Within DFT-r2SCAN, orthorhombic Ti3CSb [Cmcm, No. 63] is found to have a volume per atom of 15.3 A^3/atom.
A neutral O-site vacancy in triclinic InWO4 [P-1, No. 2] (O-rich conditions) was studied in DFT-r2SCAN, where its formation enthalpy equals 4.49 eV.
The (100) surface of orthorhombic ThCo2Al5 [Immm, No. 71] (non-spin-polarized) was studied in DFT-r2SCAN, where its workfunction equals 4.38 eV.
Within DFT-r2SCAN, the (103) surface of ThCr2Si2-type SrCo2Si2 (non-spin-polarized) is found to have a workfunction of 3.49 eV.
Within DFT-HSE06, OsSb16Si16Te47 [P1] is found to have a calculated E_gap of 0.00 eV.
Within HSE06+D3, orthorhombic AgInTeSe [I212121, No. 24] is found to have a calculated Eg^dir of 1.04 eV, a calculated electronic band gap Eg with SOC included of 0.86 eV, a mass per unit volume of 6.04 g cm⁻³ and a ΔE vs. competing phases of 18 meV/atom.
The (20-1) surface of monoclinic Co6Al19 [C2/m, No. 12] (non-spin-polarized) was studied in DFT-r2SCAN, where its specific surface energy equals 1.41 J/m².
Within the study of doping limits (r²SCAN+rVV10, against HSE06's band edges), Na3Ti2Si2O8(PO4) [Cc] is found to have a CBM energy minus n-type Fermi-level pinning energy of 0.60 eV.
Within DFT-r2SCAN, PaSnSb [I4/mmm] is found to have a magnetic moment per atom of 0.00 μ_B/atom.
delta-YH2 [Fm-3m, No. 225] was studied in r²SCAN+rVV10, where its mass per unit volume equals 4.32 g cm⁻³, its E_coh equals 3.83 eV/atom and its density of states at the Fermi energy equals 0.214 per eV per atom. In experiments on it, the density is 4.237 g/cm³.
Within DFT-r2SCAN, the (01-11) surface of trigonal Na8Tl7PbNi8F48 [P312, No. 149] (remark: may be polar) is found to have a specific surface energy of 0.45 J/m².
Within DFT-r2SCAN, the (30-31) surface of hexagonal ThAl3 [P63/mmc, No. 194] is found to have a workfunction of 3.68 eV.
monoclinic BiTeS [C2/m, No. 12] was studied in HSE06 with spin-orbit coupling, where its decrease in the HSE06 bandgap on including SOC equals 0.08 eV.
orthorhombic Cu2MgSiSe3S [Pmn21, No. 31] was studied in r²SCAN+rVV10, where its compression modulus equals 71 GPa.
Within the study of doping limits (r²SCAN, against HSE06's band edges), triclinic Mg2Zr5O12 [P-1, No. 2] is found to have a CBM energy minus n-type Fermi-level pinning energy of 0.72 eV and a p-type doping limit above the VBM of 2.38 eV.
Within r²SCAN+rVV10, triclinic SiTeS [P-1, No. 2] is found to have a calculated Eg^dir of 1.76 eV.
Within r²SCAN+rVV10, tetragonal Cs3Mg2Cl7 [I4/mmm, No. 139] is found to have a volume per atom of 28.5 A^3/atom. Measurements on it find a volume of 27.95 Å³/atom (diffraction).
monoclinic Ba2SiTe2S2 [P21/m, No. 11] was studied in DFT-HSE06, where its calculated Eg^dir equals 2.55 eV and its calculated electronic band gap Eg with SOC included equals 2.16 eV.
The (02-3) surface of triclinic ordered MgSn0.5Ge0.5As0.0625P1.9375 [P1, No. 1] was studied in DFT-r2SCAN, where its specific surface energy equals 0.83 J/m².
Within r²SCAN+rVV10, trigonal Ca9Sn3O2 [P-3m1, No. 164] is found to have a modulus of rigidity of 44 GPa and a Young's modulus of 102 GPa.
The (0001) surface of trigonal CaAl2Si2 [P-3m1, No. 164] (slab: large) was studied in DFT-r2SCAN, where its meta-GGA (r2SCAN) adsorption energy for *F equals -1.12 eV.
The (20-1) surface of monoclinic Nb2VC2 [C2/m, No. 12] was studied in DFT-r2SCAN, where its workfunction equals 3.90 eV.
rock-salt MgSe was studied in DD-RSH-CAM with spin-orbit coupling, where its calculated minimum direct energy gap less the fundamental gap with the dielectric-dependent range-separated hybrid DD-RSH-CAM equals 0.94 eV.
The (210) surface of orthorhombic NbPtSi [Pnma, No. 62] was studied in DFT-r2SCAN (remark: on (210), O next to Nb, H to Pt), where its activation barrier Ea for H2O(ads) dissociation calculated with the r2SCAN functional equals 0.50 eV, its r²SCAN co-adsorption energy of adjacent H2O fragments equals -1.62 eV and its r2SCAN transition-state energy for H2O dissociation equals -0.571 eV.